Simulation summary

HSE06+D3(BJ) gives rhombohedral ordered In0.75Ga0.25Se in R3m (-1.6% axial strain in the [11-20] direction) a mean atomic volume of 26.7 A^3/atom. DFT (PBEsol) gives trigonal Ni2CuAl3 in P-3m1 a mean atomic volume of 12.0 A^3/atom. r2SCAN meta-GGA predicts that cubic Sr2TlTaO6 in Fm-3m has a mean atomic volume of 14.4 A^3/atom. vdW-DF3-opt1 predicts that tetragonal Zr2Ru in I4/mmm has a mean atomic volume of 18.6 A^3/atom. r2SCANh gives cubic RbCs2As in Fm-3m a mean atomic volume of 42.0 A^3/atom. optB88-vdW predicts that GaInS2 in R-3m has a mean atomic volume of 21.6 A^3/atom. r2SCAN+D3(BJ) gives monoclinic InGaAl4Te6 in Cm a mean atomic volume of 32.2 A^3/atom. optB88-vdW predicts that tetragonal Mg2YPd3 in P4/mmm has a mean atomic volume of 18.0 A^3/atom. AM05 gives tetragonal BaMg2InGa in I4mm a mean atomic volume of 27.2 A^3/atom. vdW-DF2 gives InTiAl2Sb4 in I-4 a mean atomic volume of 34.6 A^3/atom. SCAN gives tetragonal MgRhCu2 in P4/mmm a mean atomic volume of 13.0 A^3/atom. SG4 predicts that triclinic Pd2AgZn in P-1 has a mean atomic volume of 14.7 A^3/atom. Measurements on CaMoO4 (I41/a) find a volume of 12.98 Å³/atom (diffraction). r2SCAN+rVV10 gives powellite (CaMoO4) a mean atomic volume of 12.7 A^3/atom. DFT-LDA gives trigonal Sn3STe5 in P3m1 a mean atomic volume of 27.6 A^3/atom. HSE06+D3(BJ) predicts that HfTiSe2Te2 in P3m1 has a mean atomic volume of 24.2 A^3/atom. SevenNet-0 (machine-learned potential) gives orthorhombic MgCuAl in Imma a mean atomic volume of 16.0 A^3/atom. DFT (PBEsol) gives NbAuZn in Cmcm a mean atomic volume of 16.6 A^3/atom. PET-OMAD-S (machine-learned potential) gives trigonal In6P4AsSb in P3m1 a mean atomic volume of 27.3 A^3/atom. In experiments on NbAu2 (P6/mmm), the volume is 16.69 Å³/atom (diffraction). PET-OMAD-S (machine-learned potential) gives hexagonal NbAu2 in P6/mmm a mean atomic volume of 16.8 A^3/atom. HSE06 hybrid DFT predicts that hexagonal BaZrAs2 in P63/mmc has a mean atomic volume of 26.5 A^3/atom. HSE06 hybrid DFT gives rhombohedral Ta2NbMoC3 in R3m a mean atomic volume of 11.9 A^3/atom. Measurements on unstrained Sr3V2O8 (R-3m) find a volume of 14.10 Å³/atom (diffraction). r2SCAN+SOC predicts that rhombohedral Sr3V2O8 in R-3m (biaxial ε∥ = +1.5%, (10-10) plane) has a mean atomic volume of 14.3 A^3/atom. optPBE-vdW predicts that orthorhombic BeCdSeTe in I212121 has a mean atomic volume of 25.9 A^3/atom. MACE-MPA-0 (machine-learned potential) predicts that orthorhombic Ag2TeO4 in Fddd (remark: doubtful: it relaxed to a cell whose proportions differ from the given one's by over 8%) has a mean atomic volume of 16.9 A^3/atom.